{"formula": "CdCl2", "sg": "R-3m", "case": "sheet, 2 layers", "xc": "PBE", "calculated bandgap [eV]": 3.73, "experimental value": "bulk CdCl2 (R-3m): band gap = 6.4 eV (single crystal, near-normal-incidence reflectance)"}
{"formula": "tetragonal thallium gallium telluride (TlGaTe2)", "sg": "I4/mcm, #140", "case": "(101) facet, 7.9 Å thick film", "xc": "LAK", "IP [eV]": 4.90}
{"formula": "orthorhombic B3CCr3V", "sg": "Amm2, #38", "case": "(010) facet, 7.3 Å thick film", "xc": "PET-OMat-S (machine-learned potential)", "surface energy [J/m²]": 3.50}
{"formula": "HCdOCl", "sg": "P63mc", "case": "neutral Cd interstitial, 32-atom cell", "xc": "HSE06", "calculated largest E_g near the Fermi energy [eV]": 1.952, "calculated HOMO-LUMO gap [eV]": 1.583}
{"formula": "orthorhombic Fe3Ni2", "sg": "Immm, #71", "xc": "MEAM (force field)", "remark": "doubtful: it relaxed to a cell whose proportions differ from the given one's by over 8%", "Voigt–Reuss–Hill shear modulus [GPa]": 58.79, "aggregate Young's modulus Y (VRH) [GPa]": 158.5, "VRH Poisson's ratio": 0.348, "polycrystalline P-wave velocity [km s⁻¹]": 5.544, "transverse acoustic velocity v_T in polycrystalline form [km s⁻¹]": 2.679, "θ_D from the mean sound velocity [K]": 396.6, "experimental value": "Fe0.60Ni0.40 (alloy, Fm-3m): shear modulus = 72 GPa (paramagnetic-state modulus)"}
{"formula": "Mg12As6BiP", "sg": "R-3m", "xc": "PBEsol", "heat of formation [eV/atom]": -0.39}
{"formula": "orthorhombic GeSi4Sn", "sg": "Imm2, #44", "xc": "SevenNet-l3i5 (machine-learned potential)", "incompressibility [GPa]": 66}
{"formula": "orthorhombic Cl3I3La2", "sg": "Amm2, #38", "xc": "LDA", "calculated largest E_g near the Fermi energy [eV]": 1.729, "calculated HOMO-LUMO gap [eV]": 1.729}
{"formula": "tetragonal GeS2Sc2Te2", "sg": "I-4m2, #119", "xc": "LDA", "volume per atom [Å³/atom]": 22.9}
{"formula": "3R-molybdenum disulphide", "xc": "LDA", "electron effective mass [m0]": 0.59, "experimental value": "MoS2 (P63/mmc): electron mass = 0.85 m_e (approximate, electron-doped surface layer, density of order 1e13 cm-2, ARPES)"}
{"formula": "HfSiC2", "sg": "R3m", "case": "P substituting for C (next to 3 Hf and 1 Si), under +2.25% of biaxial strain in the (0001) plane (on the ordered crystal's own axes), 7.14% P", "xc": "PBE", "a-axis lattice constant [Å]": 3.384, "lattice parameter c [Å]": 16.99, "⟨d⟩ from the doped site to its 4 NNs [Å]": 2.390, "atomic volume change ΔΩ/Ω_0 [%]": 2.392}
{"formula": "orthorhombic AlInN8Sc6", "sg": "Pmm2, #25", "xc": "PBEsol", "electron effective mass [m0]": 0.23}
{"formula": "GeSi2N4", "sg": "P21/m", "case": "neutral Si vacancy (site 1 of 2), 28-atom cell, from the pure elements", "xc": "SevenNet-l3i5+D3(BJ) (machine-learned potential)", "E_f [eV]": 11.46}
{"formula": "tetragonal CuGa2LiS4", "sg": "I-42m, #121", "case": "neutral copper antisite on the lithium site, 32-atom host supercell", "xc": "PBEsol", "average outward displacement of the defect's nearest neighbors [Å]": -0.076, "maximum atomic displacement in the host lattice [Å]": 0.079}
{"formula": "orthorhombic GeO6Si2", "sg": "C222, #21", "xc": "r2SCAN", "remark": "doubtful: it includes the strain energy of another functional's geometry", "mixing energy relative to SiO2 and GeO2 in the P6422 structure [meV per atom]": 4.061}
{"formula": "B20 GeRu", "xc": "PBE", "volume per atom [Å³/atom]": 14.8}
{"formula": "aluminum antimonide (AlSb)", "case": "neutral aluminum antisite on the antimony site in a sheet, 36-atom supercell, Al-rich conditions", "xc": "WC", "remark": "doubtful: it includes the strain energy of another functional's geometry", "E_f [eV]": 0.40}
{"formula": "Ag2InGaSe4", "sg": "I-4", "case": "(100) surface, 12.0 Å film", "xc": "PBE+D3", "electron affinity [eV]": 5.03}
{"formula": "rhombohedral Al4As3InP2", "sg": "R3m, #160", "xc": "PET-MAD-S 1.6 (machine-learned potential)", "Voigt–Reuss–Hill shear modulus [GPa]": 38.50, "aggregate Young's modulus Y (VRH) [GPa]": 97.37, "c11 [GPa]": 126.7, "c12 [GPa]": 43.46, "c13 [GPa]": 34.71, "c33 [GPa]": 141.4}
{"formula": "rhombohedral GeSb2Se2Te2", "sg": "R3m, #160", "xc": "rVV10", "c33 [GPa]": 44.61, "c44 [GPa]": 25.90, "VRH Poisson's ratio": 0.259}
{"formula": "trigonal GeSi3Sn2", "sg": "P3m1, #156", "case": "neutral tin antisite on the germanium site, 24-atom supercell, referenced to the pure elements", "xc": "PET-OMat-S (machine-learned potential)", "E_f [eV]": 0.08}
{"formula": "rock-salt YP", "sg": "Fm-3m", "case": "La substituting for Y, 1 in 16", "xc": "r2SCAN+SOC", "remark": "doubtful: it includes the strain energy of another functional's geometry", "substitution energy [eV]": 0.37}
{"formula": "cubic LiNa7Se4", "sg": "P-43m, #215", "xc": "r2SCAN+D3(BJ)", "electron effective mass [m0]": 0.27}
{"formula": "orthorhombic Si4TaW", "sg": "Cmmm, #65", "case": "(100) facet, 6.9 Å thick film", "xc": "PBE", "electronic DOS in a window of about ±0.2 eV centered on the Fermi energy [states/eV per atom]": 0.723}